According to r2SCAN+rVV10, a neutral sulfur vacancy (site 1 of 4) in Zn₃S₂Se (Pm) (supercell of 24 atoms) has a calculated largest eigenvalue gap in the neighborhood of the Fermi level of 1.756 eV and a calculated energy of the lowest unoccupied state relative to the highest occupied state of 1.756 eV. According to GGA-PBEsol, Rh substituting for Co in ThCoSb (F-43m) (1 in 8) has a substitutional energy of -0.83 eV. At the HSE06+D3(BJ) level, a neutral Nb vacancy (site 1 of 2) in SnHfNb2S8 (P2/m) (24-atom cell, from the pure elements) (remark: doubtful: it includes the strain energy of another functional's geometry) shows an E_f of 4.76 eV. At the HSE06 level, a (100)-oriented surface of ordered Ga₀.₆Al₀.₄P (Imm2) (thickness t = 5.8 Å) shows a mean NN distance of 2.338 Å, a film thickness t from the outermost nuclear positions of 4.257 Å and a shortest interatomic distance of 2.317 Å. At the HSE06 level, a neutral cadmium vacancy in a sheet of CdMn₂Br₆ (36-atom host supercell, chemical potentials taken from the elemental phases) (remark: doubtful: it includes the strain energy of another functional's geometry) shows an E_f of 4.81 eV. According to PET-OMAD-S (machine-learned potential), TiHf₆Zr₂ (Amm2) has an arithmetic mean of the Voigt and Reuss shear moduli of 42.87 GPa, a VRH Young's modulus of 112.9 GPa, a max. Γ phonon freq. (computed cell) of 171.9 cm⁻¹, an enthalpy of mixing ΔH_mix from the P6/mmm end members TiZr₈ and TiHf₈ of -9.512 meV atom⁻¹, a Poisson's ratio (Voigt–Reuss–Hill average) of 0.317 and a polycrystalline longitudinal elastic wave velocity vl of 3.749 km/s. At the LDA level, Ag₂ZnF₅ (Cc) shows an electronic DOS in a window of about ±0.4 eV centered on the Fermi energy of 0.440 states/eV per atom. According to PET-OMat-S (machine-learned potential), a neutral gold vacancy in ZrCo₄Au (F4̄3m) (24-atom host supercell, chemical potentials taken from the elemental phases) has an E_f of 2.31 eV. At the GGA-PBEsol level, Fe substituting for Ru in MnRu2As (Fm-3m) (1 in 16) shows an electronic DOS in a window of about ±0.4 eV centered on the Fermi energy of 0.594 states/eV per atom, a degree of spin polarisation around EF of 77.64 %, a total magnetic moment per cell of 31.69 μB and a largest local magnetic moment (spin contribution) of 3.245 μB. At the r²SCAN level, a (110)-oriented surface of Pb₆S₅ (C2/m) (thickness t = 5.9 Å) shows an electron affinity χ of 3.00 eV. At the r²SCAN level, a neutral Zn vacancy in ScZn2 (P6/mmm) (36-atom cell) shows an average outward breathing displacement of the defect's nearest neighbours of 0.010 Å and a maximum change in position of a host atom of 0.216 Å. According to GGA-PBEsol, a bismuth-for-titanium substitution in Ti₃AuH₃ (Pm3̄n) (substitution level 1/12) has an electronic DOS in a window of about ±0.4 eV centered on the Fermi energy of 0.597 states/eV per atom. At the r²SCAN level, manganese aluminum boride MAB phase (Cmmm) shows an electronic DOS in a window of about ±0.4 eV centered on the Fermi energy of 0.398 states/eV per atom, a degree of spin polarisation around EF of 38.09 % and a largest local magnetic moment (spin contribution) of 0.519 μB. Experimentally, Mn2AlB2 (Cmmm) has an ordered moment of 0.71 μB (for Mn, 1.6 K, neutron powder diffraction). According to SOGGA, Mn4AlZn3 (I4/mmm) (remark: doubtful: it includes the strain energy of another functional's geometry) has an enthalpy of mixing ΔH_mix from the P4/mmm end members MnAl and MnZn of -16.99 meV atom⁻¹. At the r²SCAN level, Zr substituting for Ag (site 1 of 2) in Ag3PS4 (Pmn21) (1 in 12) shows a total magnetic moment per cell of 1 μB and a largest local magnetic moment (spin contribution) of 0.247 μB. According to r2SCAN+rVV10, a neutral N vacancy (site 8 of 8) in In6GaAlN8 (Pm) (32-atom cell) has a calculated largest eigenvalue gap in the neighborhood of the Fermi level of 1.164 eV and a calculated energy of the lowest unoccupied state relative to the highest occupied state of 0.000 eV.